First-principles data

In experiments on C20H20AsF6O4S12 (P-1), the volume is 12.47 Å³/atom (293 K, diffraction). Calculations on C₂₀H₂₀AsF₆O₄S₁₂ (P1̄) with rVV10 yield a volume per atom of 11.8 Å³ per atom.
Calculations on VMo2NbS8 (P2/m) with PET-OMAD-S (machine-learned potential) yield a volume per atom of 16.2 Å³ per atom.
Calculations on Nb₃VAu₂ (P1) with r²SCAN+rVV10 yield a volume per atom of 16.7 Å³ per atom.
Calculations on KCaNb2O6 (Cmmm) with DFT (PBEsol) yield a volume per atom of 12.5 Å³ per atom.
When C4H10NO5Re (Pca21) at ambient pressure is measured, the volume is 9.40 Å³/atom (100 K, diffraction). With r²SCAN+D3(BJ), we obtain for C₄H₁₀NO₅Re (Pca2₁) (at 0.5 GPa) a volume per atom of 8.9 Å³ per atom.
With r2SCAN meta-GGA, we obtain for Ba4PTe2Br (I4/mmm) a volume per atom of 41.2 Å³ per atom.
In the lab, unstrained Cu3Sn (Pmmn) shows a volume of 14.05 Å³/atom (diffraction). Calculations on epsilon-Cu₃Sn (Pmmn) (+2.4% uniaxial strain along [010]) with DFT (PBEsol) yield a volume per atom of 14.0 Å³ per atom.
Calculations on ordered PbS₀.₂₅Se₀.₇₅ (Cmmm) with SOGGA yield a volume per atom of 27.3 Å³ per atom.
With DFT (PBEsol), we obtain for ilmenite-type MgSnO₃ (R3̄) a volume per atom of 11.3 Å³ per atom.
Calculations on LaPdCuZn (R3m) (-0.5% biaxial strain in the (0001) plane) with HSE06 hybrid DFT yield a volume per atom of 20.3 Å³ per atom.
With PET-OMat-S (machine-learned potential), we obtain for Y₃Au₂Ag₃ (P6̄2m) a volume per atom of 23.0 Å³ per atom.
Experimentally, unstrained Ag (P63/mmc) has a volume of 18.04 Å³/atom (diffraction). With DFT (PBEsol), we obtain for 4H-Ag (P6₃/mmc) (+1% uniaxial strain along [11-20]) a volume per atom of 16.7 Å³ per atom.
In experiments on BiSBr (Pnma), the volume is 26.00 Å³/atom (diffraction). Calculations on demicheleite-(Br) (BiSBr) (Pnma) with r²SCAN+D4 yield a volume per atom of 27.7 Å³ per atom.
Calculations on In4Ga2AlAs7 (C2) (-0.8% biaxial strain in the (001) plane) with HSE06 hybrid DFT yield a volume per atom of 25.6 Å³ per atom.
With r2SCAN meta-GGA, we obtain for GeSe₂ (I4̄2d) (+2.4% biaxial strain in the (001) plane) a volume per atom of 28.8 Å³ per atom.
With r²SCAN+rVV10, we obtain for VNi₂S₆ (C2/m) a volume per atom of 17.4 Å³ per atom.